Computed values

crystal, symmetry, case, method, result, experiment
211 MAX phase Zr2AlC, -, "neutral Zr-on-Al antisite (Zr_Al), 32-atom host supercell", PBEsol, density of states within about 0.4 eV of the Fermi level 0.481 states/eV per atom, -
ordered Hf0.25Ti0.75Si2, #21, "substitutional As impurity at the Si site (As_Si) (next to 5 Si and 5 Ti), 1-in-24 replacement", r2SCAN, density of states within about 0.4 eV of the Fermi level 0.322 states/eV per atom, -
ordered YTiGe0.5Si0.5, #99, "neutral Ti-on-Y antisite (Ti_Y) (next to 1 Ge, 4 Si and 4 Ti), 24-atom host supercell", rev-vdW-DF2, density of states within about 0.4 eV of the Fermi level 1.001 states/eV per atom, -
L12 TiPd3, -, -, PBE, density of states within about 0.4 eV of the Fermi level 0.373 states/eV per atom, -
rock-salt nickel oxide, -, -, LDA, density of states within about 0.4 eV of the Fermi level 0.953 states/eV per atom; largest spin moment on one atom 0.002 μB, "ordered moment 1.9 μB (rhombohedrally distorted rocksalt, antiferromagnetic, for Ni, 7.7 K, neutron powder diffraction)"
RuCuAl, #69, -, PBEsol, density of states within about 0.4 eV of the Fermi level 0.561 states/eV per atom, -
Pt3Ni4Ge3Si, #156, -, optB88-vdW, density of states within about 0.4 eV of the Fermi level 0.461 states/eV per atom, -
CuRh2Se4, #141, "substitutional I impurity at the Se site (I_Se), 1-in-16 replacement", r2SCAN, density of states within about 0.4 eV of the Fermi level 0.421 states/eV per atom, -
W3Ge2Si4, #42, -, PBE, density of states within about 0.4 eV of the Fermi level 0.177 states/eV per atom, -
HfNbCN, #160, "neutral B interstitial (B_i), 28-atom host supercell", LAK, density of states within about 0.4 eV of the Fermi level 0.299 states/eV per atom, -
PtTe2, P-3m1, "neutral Pt vacancy, 27-atom cell", PBE, density of states within about 0.4 eV of the Fermi level 0.427 states/eV per atom, -
potarite (PdHg), P4/mmm, -, r2SCAN, density of states within about 0.4 eV of the Fermi level 0.293 states/eV per atom, -
HfTi6N7, #139, "substitutional S impurity at the N site (S_N) (site 3 of 4), 14.3% S-doped", r2SCAN, density of states within about 0.4 eV of the Fermi level 0.369 states/eV per atom, -
fluorite-type CoSi2, Fm-3m, "neutral Co vacancy, 24-atom cell", PBE, density of states within about 0.4 eV of the Fermi level 0.354 states/eV per atom, -
Al4Ta3NbTe16, -, sheet, PBEsol, density of states within about 0.4 eV of the Fermi level 0.378 states/eV per atom; energy of mixing from AlNbTe4 and AlTaTe4 as such sheets -0.257 meV/atom, -
W3MoSi8, Cmmm, -, PBEsol, density of states within about 0.4 eV of the Fermi level 0.126 states/eV per atom, -
ordered Hf1.5Zr0.5CN, #25, "neutral N vacancy (V_N) (next to 6 Hf), 32-atom host supercell", PBEsol, density of states within about 0.4 eV of the Fermi level 0.226 states/eV per atom, -
Zn2CdSb2P4, #111, -, PBE, density of states within about 0.4 eV of the Fermi level 0.219 states/eV per atom, -
ordered TiS0.5Se1.5, #156, "substitutional W impurity at the Ti site (W_Ti) (next to 6 Se), 1-in-8 replacement", PBE+D3(BJ), density of states within about 0.4 eV of the Fermi level 0.517 states/eV per atom, -
TaNbCN, #160, -, r2SCAN, density of states within about 0.4 eV of the Fermi level 0.282 states/eV per atom, -
HfZr2N3, Immm, "O substituting for N (site 1 of 2), 6.67% O", r2SCAN, density of states within about 0.4 eV of the Fermi level 0.321 states/eV per atom, -
Ru5Pt3, #5, "substitutional Au impurity at the Pt site (Au_Pt) (site 1 of 2), 16.7% Au-doped", PBEsol, density of states within about 0.4 eV of the Fermi level 1.045 states/eV per atom, -
Al4Zr2C5, R-3m, -, PBEsol, density of states within about 0.4 eV of the Fermi level 0.172 states/eV per atom, -
ThCoSi3, I4mm, "neutral Co vacancy, 25-atom cell", PBEsol, density of states within about 0.4 eV of the Fermi level 0.422 states/eV per atom, -